formula; space group; system; experimental value; functional; theoretical Eg [eV]
BaSc2O; P-4m2; -; -; r²SCAN; 0.00
Ta3Pd4; P4/mmm; -; -; r²SCAN; 0.00
PtGeSe; No. 198; -; -; DD-r2SCANH with spin-orbit coupling; 1.00
ReNi23Si8; P4/mmm; -; -; r²SCAN; 0.00
Al3CuP2Se2; No. 115; -; -; DD-r2SCANH with spin-orbit coupling; 2.05
KGaH3; P21/c; -; -; HSE; 4.38
Zr2Sc4SiN8; No. 12; -; -; r²SCAN; 0.00
WNa5SbS8; No. 82; -; -; r²SCAN; 2.07
Cd3ZnS4 (cadmium zinc sulfide); No. 215; -; -; r²SCAN; 1.74
alpha-zinc diphosphide; -; -; band gap = 2.18 eV (single crystal, 293 K); HSE; 2.15
Mg2Sn3O8 (magnesium tin oxide); No. 2; -; -; DD-RSH-CAM with spin-orbit coupling; 5.45
MnV2S3; P63/mcm; -; -; HSE; 2.87
Sr3In2O6 (strontium indium oxide); No. 167; -; -; r²SCAN; 2.97
sodium lanthanum titanate; No. 146; -; -; DD-RSH-CAM with spin-orbit coupling; 4.74
Nb2MoO8 (niobium molybdenum oxide); No. 63; -; -; HSE; 2.34
V9Hg2B16 (vanadium mercury boride); No. 166; nonmagnetic calculation; -; r²SCAN; 0.00
Ag4MnRu3(SO4)8; C2/m; -; -; HSE; 0.19
orthorhombic LaInO3; Pnma; -; -; an optimally tuned hybrid with spin-orbit coupling; 4.79
TcMo5Ge6Si6; No. 13; -; -; r²SCAN; 0.00
Zr57O23 (zirconium oxide); No. 150; -; -; r²SCAN; 0.00
ScMgCsSe2S; No. 63; -; -; r2SCAN+rVV10; 2.19
Ca7Cu8NiO16 (calcium copper nickel oxide); No. 42; -; -; HSE; 2.47
K3YIr2Te6; C2/m; start: r²SCAN; -; GW (G0W0 from r2SCAN); 1.67
Tl3BaSr8PdNb11O40; Pm; -; -; r2SCANh; 2.15